First-principles data

Q: What does r2SCAN+rVV10 give for C8H20AuClN4O2 (C2/c)?
A: The calculated least direct gap is 3.94 eV and the calculated band gap with spin-orbit coupling is 3.82 eV.

Q: What does HSE give for RbLiNpO3 (Cmcm)?
A: The calculated least direct gap is 2.92 eV.

Task: estimate the r2SCAN+rVV10 result for La$_5$NaSe$_8$ (I-4).
Answer: calculated least direct gap 1.99 eV

Q: What does HSE give for RbSiAsS4 (P2_1/m)?
A: The calculated least direct gap is 3.03 eV and the calculated band gap with spin-orbit coupling is 2.92 eV.

Task: estimate the HSE result for C$_{45}$H$_{27}$EuO$_6$ (P1).
Answer: calculated least direct gap 0.22 eV

Q: What does HSE give for Se$_2$Sn (Ibam)?
A: The calculated least direct gap is 2.44 eV, the calculated band gap with spin-orbit coupling is 2.01 eV and the calculated least direct gap with spin-orbit coupling is 2.31 eV.
In experiments on Se2Sn (1T layered hexagonal (trigonal), P-3m1), the band gap is 1.21 eV (77.6 K, scanning tunneling spectroscopy). In experiments on Se2Sn (CdI2 type, P-3m1), the smallest direct gap is 1.62 eV (single crystal, 300 K, forbidden direct transitions, optical absorption edge).

Q: What does HSE give for Ag2Hf(BO3)2 (C2/m)?
A: The calculated least direct gap is 3.17 eV, the calculated band gap with spin-orbit coupling is 2.94 eV and the calculated least direct gap with spin-orbit coupling is 3.16 eV.

Q: What does HSE give for BiNaO$_8$Se$_2$ (C2/m)?
A: The calculated least direct gap is 4.93 eV, the calculated band gap with spin-orbit coupling is 4.03 eV and the calculated least direct gap with spin-orbit coupling is 4.34 eV.